Within PBE+D3, the SnGeO4 (010) surface [Cmmm, #65] (13.3 Å film) is found to have a theoretical band gap of 0.83 eV.
A sheet of Ge2Bi2Se5 [P-3m1] (1 layer) was studied in r2SCAN+rVV10, where its theoretical band gap equals 0.85 eV.
Experiment gives bulk LiBr (Fm-3m) a band gap of 7.9 eV. The (001) surface of rock-salt LiBr [Fm-3m] (16.2 Å film) was studied in PBE, where its theoretical band gap equals 5.04 eV.
Within rev-vdW-DF2, a sheet of Hf3SSe2Te3 [Cm] (1 layer) is found to have a theoretical band gap of 0.00 eV.
the ScInN2 (010) surface [C2/m, #12] (6.5 Å film) was studied in LDA, where its theoretical band gap equals 0.31 eV.
Within HSE06@PBE, CaHfO2F2 [R3m, #160] is found to have a theoretical band gap of 6.39 eV.
Within HSE06, GeSn2N4 [R3m, #160] is found to have a theoretical band gap of 1.14 eV.
Within PBE, a film, in (110) orientation, of tantalum carbide (TaC) (about 9 Å thick, with Nb for the outermost Ta) is found to have a theoretical band gap of 0.00 eV.
In the lab, bulk SiO2 (phase not stated) shows a band gap of 9.0 eV (300 K). The (100) surface plane of silica (SiO2) [Pna21, #33] (12.7 Å film) was studied in PBEsol, where its theoretical band gap equals 2.41 eV.
Within LDA, the GaAlWO6 (100) surface [P-421m, #113] (9.2 Å film) is found to have a theoretical band gap of 1.30 eV.
the Ti2NbN3 (001) surface [Immm, #71] (9.1 Å film) was studied in PBEsol, where its theoretical band gap equals 0.00 eV.
Experimentally, bulk In2O3 (corundum (α), R-3c) has an optical gap of 3.7 eV. the corundum-type indium oxide (0001) surface (9.8 Å film) was studied in PBE+D3(BJ), where its theoretical band gap equals 1.44 eV.
LiBSe2 [P3m1, #156] was studied in r2SCAN, where its theoretical band gap equals 0.40 eV.
Within r2SCAN, Li2HOI [Pnma, #62] is found to have a theoretical band gap of 4.94 eV.
Sn2SSe3 [Pc, #7] was studied in LDA, where its theoretical band gap equals 0.59 eV.
In experiments on Si3N4 (amorphous), the band gap is 5.0 eV (stoichiometric). Within LDA, beta-silicon nitride [P63/m, #176] is found to have a theoretical band gap of 4.15 eV.
In experiments on Na3Bi (P63/mmc), the band gap is 0.3 eV (film, 2 layers, 5 K, scanning tunnelling spectroscopy). The (110) surface of Na3Bi [Fm-3m] (16.1 Å film) was studied in r2SCAN, where its theoretical band gap equals 0.16 eV.
Within PBE, the (001) surface plane of rhenium ditelluride (ReTe2) [Pa-3, #205] (13.1 Å film) is found to have a theoretical band gap of 0.00 eV.
InGaAl2N4 [I-4] was studied in PBEsol, where its theoretical band gap equals 2.04 eV.
Experiment gives bulk GaN (zincblende, F-43m) a band gap of 3.3 eV (0 K, direct). Within WC, the zinc-blende gallium nitride (110) surface [F-43m, #216] (9.7 Å film) is found to have a theoretical band gap of 1.50 eV.
Within HSE06@PBE, Al3As2PO12 [C2, #5] is found to have a theoretical band gap of 6.04 eV.
Experimentally, bulk CsF (rocksalt, Fm-3m) has a band gap of 9.9 eV. the rock-salt cesium fluoride (110) surface (8.4 Å film) was studied in HSE06@PBE, where its theoretical band gap equals 6.19 eV.
HfVO4 [P21, #4] was studied in r2SCAN, where its theoretical band gap equals 0.00 eV.
the NaLaAg2Zn2 (010) surface [Cm, #8] (7.0 Å film) was studied in PBEsol, where its theoretical band gap equals 0.00 eV.